Calculated properties

DFT-PBEsol run on Y₂MnRe₃Al₄C₂ in No. 69 finished: magnetization M = 0.10 Bohr magnetons per atom
DFT-r2SCAN run on BaNi₂Si₂O₇ in No. 139 (remark: not the ground state) finished: magnetization M = 0.33 Bohr magnetons per atom
DFT (LDA) run on Mn3ZnO4 in P-43m (remark: not the ground state) finished: magnetization M = 1.87 Bohr magnetons per atom
DFT-PBEsol run on ScNb₂Mn₃ in No. 123, at 2 gigapascals finished: magnetization M = 0.19 Bohr magnetons per atom
PBEsol+SOC run on PrCo₂B₂ in No. 139 finished: magnetization M = 0.36 Bohr magnetons per atom [experiment: saturation moment per atom = 0.6 μB]
DFT-PBEsol run on Fe₄Ag₅ in No. 139 finished: magnetization M = 1.17 Bohr magnetons per atom
rVV10 run on NdHI2 in P63/mmc, on the lattice of LaHI2 finished: magnetization M = 0.75 Bohr magnetons per atom
DFT-r2SCAN run on CoNi5 in P2/m finished: magnetization M = 0.93 Bohr magnetons per atom
DFT (LDA) run on FeMo3Al2 in P3m1 (remark: not the ground state) finished: magnetization M = 0.26 Bohr magnetons per atom
BLYP run on SrIr₂O₆ in No. 162, sheared by +5.4% between the [112̄0] and [11̄00] axes finished: magnetization M = 0.06 Bohr magnetons per atom
DFT-PBEsol run on MnSe2 in P63/mmc (remark: not the ground state) finished: magnetization M = 0.96 Bohr magnetons per atom [experiment: MnSe2 (P-3m1): saturation moment per atom = 1.3 μB (monolayer, film, approximate, MBE-grown on GaSe-seeded GaAs)]
DFT (LDA) run on Fe₂Co in No. 164, biaxial ε_∥ = -3%, (0001) plane finished: magnetization M = 2.23 Bohr magnetons per atom
DFT-PBEsol run on BeMn₃O₆ in No. 146 finished: magnetization M = 0.10 Bohr magnetons per atom
PBEsol+SOC run on AgCuAsO₄ in No. 82 finished: magnetization M = 0.14 Bohr magnetons per atom
DFT-PBEsol run on MoRuIrO₆ in No. 156, biaxial ε_∥ = +1%, (0001) plane finished: magnetization M = 0.21 Bohr magnetons per atom
r2SCAN-L run on CoPt₂ in No. 71, lattice fixed to that of RhPt₂ finished: magnetization M = 0.89 Bohr magnetons per atom
WC run on BaFe₂O₆ in No. 162 (remark: not the ground state) finished: magnetization M = 0.64 Bohr magnetons per atom
DFT-r2SCAN run on MnAgZnIn in No. 99, -2.25% [110] uniaxial strain, lateral dimensions fixed finished: magnetization M = 0.88 Bohr magnetons per atom
DFT (LDA) run on Co₂Fe₃ in No. 12, biaxial ε_∥ = -2.4%, (001) plane finished: magnetization M = 2.28 Bohr magnetons per atom
DFT-HSE06 run on TiPdAs in No. 189 finished: magnetization M = 0.33 Bohr magnetons per atom
WC run on Sr2RuBO6 in Fm-3m (remark: not the ground state) finished: magnetization M = 0.15 Bohr magnetons per atom
revTPSS run on L21 HfCo₂Ga, uniaxial [111] strain of -2% finished: magnetization M = 0.25 Bohr magnetons per atom [experiment: unstrained HfCo2Ga (Fm-3m): saturation moment per atom = 0.15 μB]
optB88-vdW run on Mn₃Pd in No. 221 finished: magnetization M = 0.29 Bohr magnetons per atom
DFT-r2SCAN run on VCr3Se3S3 in P1 (remark: not the ground state) finished: magnetization M = 1.10 Bohr magnetons per atom
PBEsol+SOC run on Nb₂FeMn in No. 225 finished: magnetization M = 0.24 Bohr magnetons per atom
rev-vdW-DF2 run on CuFeI₄ in No. 82 (remark: not the ground state) finished: magnetization M = 0.82 Bohr magnetons per atom
DFT (LDA) run on OsNO₂F₆ in No. 65, at 6 gigapascals finished: magnetization M = 0.30 Bohr magnetons per atom
HSEsol run on CoCuAg₈ in No. 65 (remark: not the ground state) finished: magnetization M = 0.20 Bohr magnetons per atom
WC run on LiSrCuF6 in P312, +1.5% uniaxial strain along [1-100] finished: magnetization M = 0.22 Bohr magnetons per atom
DFT-PBEsol run on FePdCu₂ in No. 99, uniaxial [100] strain of -1% finished: magnetization M = 0.73 Bohr magnetons per atom
DFT-PBEsol run on GdCuO₂ in No. 194, -3% biaxial strain in (0001), no Poisson relaxation finished: magnetization M = 1.75 Bohr magnetons per atom
SOGGA run on nickel mononitride (NiN) in No. 216, lattice fixed to that of MnN finished: magnetization M = 0.00 Bohr magnetons per atom